{"compound": "Ge2SiS6", "space_group": "C2/c, no. 15", "method": "r2SCAN+rVV10", "ionisation energy of a hydrogen-like donor [meV]": 213.9, "effective Bohr radius of a hydrogenic donor [angstrom]": 4.2, "ε_static (point-charge screening)": 8.1}
{"compound": "chalcopyrite TlCuS2", "space_group": "I-42d", "method": "DFT-r2SCAN", "formation energy [eV/atom]": -0.32, "observed": "formation enthalpy -0.2425 eV/atom (298 K, EMF with Cu4RbCl3I2 solid electrolyte)"}
{"compound": "Ni3Pt4", "space_group": "I4/mmm, no. 139", "method": "DFT-r2SCAN", "mean atomic volume [Å^3/atom]": 13.4}
{"compound": "BiGa3Te2", "space_group": "I4/mmm", "method": "r2SCAN+rVV10", "magnetic moment [μ_B/atom]": 0.00}
{"compound": "CaPdIn", "space_group": "Pnma", "system": "(101) surface", "method": "DFT-r2SCAN", "remark": "on (101), S next to Ca, H to Pd", "H2S dissociation barrier relative to the adsorbed molecule at the r2SCAN level [eV]": 0.10, "final-state energy for H2S dissociation onto adjacent sites (r2SCAN) [eV]": -1.73, "TS energy for H2S bond scission calculated with the r2SCAN meta-GGA [eV]": -0.544}
{"compound": "K3GdI3Br3", "space_group": "R3, no. 146", "method": "r2SCAN+rVV10", "shear elastic modulus [GPa]": 4, "Young's modulus E [GPa]": 11}
{"compound": "Sr15CaCu8Ir8O48", "space_group": "I-4, no. 82", "method": "r2SCAN+U", "formation energy [eV/atom]": -1.90}
{"compound": "2H-CuAlO2", "space_group": "P63/mmc", "method": "DFT-PBEsol", "calculated band gap [eV]": 1.97}
{"compound": "LaNi2AsO6", "space_group": "P1, no. 1", "method": "r2SCAN+U+rVV10", "magnetic moment [μ_B/atom]": 0.00}
{"compound": "Ba11Sr4ScO16", "space_group": "I4/mmm", "method": "r2SCAN0", "formation energy [eV/atom]": -2.77}
{"compound": "Dy3NSe3", "space_group": "Pnma", "system": "(100) surface", "method": "r2SCAN+D4", "surface energy γ [J m⁻²]": 0.48}
{"compound": "LaFeTeO6", "space_group": "P312, no. 149", "method": "DFT-HSE06", "calculated Eg (direct) [eV]": 3.85, "crystal density [g/cm³]": 5.71, "energy above the lowest-energy combination of other phases [meV atom⁻¹]": -35}